Computed values

Compound  Space group  System  expt.  Functional  Remark  Result
ReMo$_{3}$S$_{4}$Se$_{4}$  P3m1  -0.75% (0001) biaxial strain  -  vdW-DF2  -  density of states within about 0.4 eV of the Fermi level 0.242 states/eV per atom; spin polarisation near the Fermi level 13.84 %; largest spin moment on one atom 0.330 μB
ordered Sn$_{0.5}$Ge$_{0.5}$Ti$_{2}$O$_{6}$  C2  -  -  SevenNet-0 (machine-learned potential)  -  formation energy -2.54 eV/atom
Sn$_{3}$KP$_{3}$  Pnma  -3.6% strain applied along the [010] axis  -  PBE  -  computed smallest direct gap 1.402 eV
GaBAsSb  R3m  -  -  HSE06  -  computed band gap 1.27 eV
nickeline (NiAs)  P6$_{3}$/mmc  P = 5 GPa  -  PBEsol  doubtful  mean Fermi velocity 5.657 10⁵ m/s
wurtzite GaAs  P63mc  -0.75% biaxial strain in the (0001) plane  unstrained GaAs (F-43m): volume 22.59 Å³/atom (diffraction)  GFN1-xTB (tight binding)  -  volume 23.8 Å³/atom
ordered Ta$_{0.5}$Nb$_{0.5}$Ru$_{3}$  P4/mmm  -  -  PET-OMat-S (machine-learned potential)  -  bulk modulus 253 GPa
ordered ZnSnP$_{1.5}$As$_{0.5}$  C2  +1% (010) biaxial strain  -  PBEsol  -  volume 23.1 Å³/atom
Ta$_{2}$NbTi$_{2}$C$_{5}$  R3m  -1% (0001) biaxial strain  -  PBE  -  strain normal to the (0001) plane 0.639 %
FeNi  R$\bar{3}$m  -  FeNi (alloy, Fm-3m): saturation moment per atom 1.64 μB (magnetic induction)  LAK  -  magnetic moment 1.76 μB/atom
ZnBeSe$_{2}$  P3m1  strained +3% in shear between [1$\bar{1}$00] and [0001]  -  PET-OMat-S (machine-learned potential)  without LO-TO splitting  highest zone-center phonon 494 cm-1
CuCo$_{5}$  P$\bar{6}$m2  +3% (0001) biaxial strain  -  SevenNet-0 (machine-learned potential)  -  volume 11.4 Å³/atom
Co3PdSi4  R3  +1% biaxial strain in the (10-10) plane  -  PBEsol  -  density of states within about 0.2 eV of the Fermi level 0.427 states/eV per atom; energy relative to the unstrained cell 2.554 meV/atom; mean in-plane stress, positive in tension 3.580 GPa
FeCoPdNi  Pmmm  -3% biaxial strain in the (100) plane  -  CHGNet 0.3.0 (machine-learned potential)  -  volume 12.1 Å³/atom
Mn$_{2}$Sr$_{2}$O$_{5}$  Pbam  (100)-layered antiferromagnetic order  -  PBEsol+U  -  computed smallest direct gap 1.259 eV
ordered Cd$_{0.5}$Hg$_{0.5}$S$_{0.5}$Se$_{0.5}$  Pmm2  -  -  LDA  doubtful: it includes the strain energy of another functional's geometry  formation energy -0.41 eV/atom
ordered Al$_{0.25}$Ga$_{0.75}$As$_{0.5}$Sb$_{0.5}$  P1  P1 configuration, 46% heteroatomic pairs  -  r2SCAN  doubtful: it includes the strain energy of another functional's geometry  energy relative to the Cm order -10.90 meV/atom
Ga$_{2}$InLuO$_{6}$  R3  -1.6% (0001) biaxial strain  -  PBEsol  -  electron effective mass 0.27 m_e
Al$_{3}$As$_{2}$Sb  P3m1  same cell size and shape as Ga$_{3}$As$_{2}$Sb  -  PBE  -  computed smallest direct gap 0.792 eV
ordered W$_{0.75}$Mo$_{0.25}$Se$_{2}$  P$\bar{6}$m2  P = 8 GPa  -  PBE+D3(BJ)  -  hole mass (harmonic mean over directions) 0.691 m_e
SrBa$_{2}$TeO$_{6}$  R$\bar{3}$  -  -  WC  -  electron effective mass 0.48 m_e
OsPAs  Pmn2$_{1}$  -  -  PBE  -  transverse speed of sound in a polycrystal 3.644 km/s; elastic Debye temperature 474.2 K
ZrSiO$_{4}$  Cmmm  -  -  GW (G0W0@PBEsol)  -  computed smallest direct gap 3.242 eV
Al$_{2}$Mg$_{2}$Sr  Cm  -  -  revTPSS  -  density of states within about 0.2 eV of the Fermi level 0.415 states/eV per atom